Computed values

We ran LDA on a sheet of monoclinic SnGeBi$_{4}$Se$_{8}$ (Cm, No. 8) (1 ML) (remark: doubtful) and found that its WF is 5.79 eV.
We ran HSE06 on a (001)-oriented tetragonal MgTaNbO$_{6}$ surface (P-42$_{1}$m, No. 113) (9.2 Å thick film) and found that its CBM depth below vacuum is 5.46 eV.
We ran PBEsol on a (0001)-oriented 4H-Ag surface (P6$_{3}$/mmc, No. 194) (4.7 Å thick film) (remark: doubtful) and found that its density of states within about 0.2 eV of the Fermi energy is 0.299 states/eV per atom.
We ran r2SCAN on Si incorporated on the Ga sublattice (site 2 of 3) in monoclinic GaAlSb$_{2}$ (Pm, No. 6) (1-in-6 replacement) and found that its substitutional energy is 1.53 eV.
When Ga incorporated on the Ni sublattice (next to 8 Fe and 4 Pt) in tetragonal Fe$_{4}$CoPtNi$_{2}$ (P4/mmm, No. 123) (1-in-8 replacement) is calculated with PBE (remark: doubtful: it includes the strain energy of another functional's geometry), the substitutional energy is -0.43 eV.
When Sn incorporated on the I sublattice in trigonal LiIO$_{3}$ (P3, No. 143) (1-in-6 replacement) is calculated with LDA, the net spin magnetic moment per cell is 1 μ_B and the highest spin magnetic moment among all atomic sites is 0.122 μ_B.
When the (100) surface of In3As2Sb (I-4m2) (6.6 Å film) is calculated with r2SCAN, the CBM depth below vacuum is 4.39 eV.
When trigonal Li$_{2}$InGa$_{2}$As (P3m1, No. 156) is calculated with PBEsol, the density of states within about 0.4 eV of the Fermi energy is 0.260 states/eV per atom.
When a (11-20)-oriented rhombohedral WTiC$_{2}$ surface (R-3m, No. 166) (4.6 Å thick film) is calculated with PBE, the density of states within about 0.2 eV of the Fermi energy is 0.499 states/eV per atom.
We ran r2SCAN on B20 RuGe and found that its calculated minimum direct band gap is 0.311 eV. Experiment gives RuGe (P213) a band gap of 0.15 eV (B20 cubic, ceramic, electrical resistivity).
We ran r2SCAN+rVV10 on a neutral missing Al atom in orthorhombic ScAlN$_{2}$ (Cmmm, No. 65) (biaxially strained by +1.6% in the (110) plane ({100} in cubic notation), cell of 32 atoms) (remark: doubtful) and found that its net spin magnetic moment per cell is 0.992 μ_B.
When Al incorporated on the Hg sublattice in tetragonal Zn$_{2}$HgSeTe$_{2}$ (I-4m2, No. 119) (1-in-5 replacement) is calculated with PBEsol, the lattice parameter a is 4.286 Å, the doped-site bond distance d$_{avg}$, averaged over the 4 nearest neighbours is 2.645 Å and the change in average atomic volume is -0.179 %.